DFT results

With LDA, we obtain for B1 NaBr a polycrystalline shear modulus in the Voigt-Reuss-Hill approximation of 14.29 GPa, a Young's modulus (Voigt–Reuss–Hill average) of 36.44 GPa, a C11 of 59.04 GPa, a C12 of 11.05 GPa, a C44 of 9.96 GPa and a frequency of the highest optical mode at Γ in the computed cell of 166.5 cm-1. When it is measured, the shear modulus is 11.4 GPa, the Young's modulus is 29 GPa, the C11 is 48 GPa (4.2 K), the C12 is 10.13 GPa (single crystal, 298 K) and the C44 is 10.7 GPa (4.2 K).
With MACE-MPA-0+D3(BJ) (machine-learned potential), we obtain for ZnCS3 (R-3c) a polycrystalline shear modulus in the Voigt-Reuss-Hill approximation of 22.92 GPa, a Young's modulus (Voigt–Reuss–Hill average) of 61.89 GPa, a C11 of 117.8 GPa, a C12 of 67.52 GPa, a C13 of 48.08 GPa and a C33 of 79.36 GPa.
Calculations on TiMoCo6 (#187) with SevenNet-l3i5 (machine-learned potential) yield a polycrystalline shear modulus in the Voigt-Reuss-Hill approximation of 59.24 GPa, a Young's modulus (Voigt–Reuss–Hill average) of 162.5 GPa, a C11 of 289.4 GPa, a C12 of 192.4 GPa, a C13 of 148.2 GPa and a C33 of 349.4 GPa.
With PBEsol, we obtain for ordered Ge0.75Si0.25 (#115) (+4.5% [001] uniaxial strain) a polycrystalline shear modulus in the Voigt-Reuss-Hill approximation of 51.36 GPa, a Young's modulus (Voigt–Reuss–Hill average) of 122.8 GPa, a C11 of 151.7 GPa, a C12 of 15.22 GPa, a C13 of 35.90 GPa and a C33 of 127.5 GPa.
Calculations on ordered NaI0.75Br0.25 (#221) with PET-OMAD-S (machine-learned potential) yield a polycrystalline shear modulus in the Voigt-Reuss-Hill approximation of 9.46 GPa, a Young's modulus (Voigt–Reuss–Hill average) of 23.91 GPa, a frequency of the highest optical mode at Γ in the computed cell of 144.4 cm-1, a mixing enthalpy with respect to Fm-3m NaI and Fm-3m NaBr of 13.44 meV/atom, a Poisson's ratio (Hill) of 0.263 and a longitudinal acoustic velocity (polycrystalline average) of 2.837 km/s.
With PET-OMAD-S (machine-learned potential), we obtain for epsilon-HfH2 a polycrystalline shear modulus in the Voigt-Reuss-Hill approximation of 30.74 GPa, a Young's modulus (Voigt–Reuss–Hill average) of 86.49 GPa, a C11 of 216.2 GPa, a C12 of 135.6 GPa, a C13 of 133.5 GPa and a C33 of 169.9 GPa.
Calculations on rock-salt BaS (#225) with PBE yield a polycrystalline shear modulus in the Voigt-Reuss-Hill approximation of 24.48 GPa, a Young's modulus (Voigt–Reuss–Hill average) of 61.48 GPa, a C11 of 90.28 GPa, a C12 of 17.81 GPa, a C44 of 18.74 GPa and a Poisson's ratio (Hill) of 0.256.
Calculations on TlGaPAs (R3m) with PBEsol yield a polycrystalline shear modulus in the Voigt-Reuss-Hill approximation of 32.36 GPa, a Young's modulus (Voigt–Reuss–Hill average) of 82.45 GPa, a C11 of 109.1 GPa, a C12 of 39.17 GPa, a C13 of 32.41 GPa and a C33 of 120.9 GPa.
With PBE, we obtain for ScYN2 (#160) a polycrystalline shear modulus in the Voigt-Reuss-Hill approximation of 34.86 GPa, a Young's modulus (Voigt–Reuss–Hill average) of 95.62 GPa, a C11 of 186.2 GPa, a C12 of 96.24 GPa and a C13 of 85.30 GPa.
Calculations on BaAlGeH (#156) with PBEsol yield a polycrystalline shear modulus in the Voigt-Reuss-Hill approximation of 40.01 GPa, a Young's modulus (Voigt–Reuss–Hill average) of 95.15 GPa, a C11 of 129.7 GPa, a C12 of 30.06 GPa and a C13 of 25.92 GPa.
With SevenNet-0 (machine-learned potential), we obtain for TaVN2 (#44) a polycrystalline shear modulus in the Voigt-Reuss-Hill approximation of 106.8 GPa, a Young's modulus (Voigt–Reuss–Hill average) of 289.0 GPa, a Poisson's ratio (Hill) of 0.354, a longitudinal acoustic velocity (polycrystalline average) of 6.661 km/s, a polycrystalline transverse sound velocity of 3.170 km/s and an elastic Debye temperature θ_D of 490.2 K.
With SevenNet-l3i5 (machine-learned potential), we obtain for Heusler ZrCu2Al (Fm-3m) a polycrystalline shear modulus in the Voigt-Reuss-Hill approximation of 27.99 GPa, a Young's modulus (Voigt–Reuss–Hill average) of 78.50 GPa, a C11 of 161.3 GPa, a C12 of 120.4 GPa, a C44 of 34.56 GPa and a Poisson's ratio (Hill) of 0.402.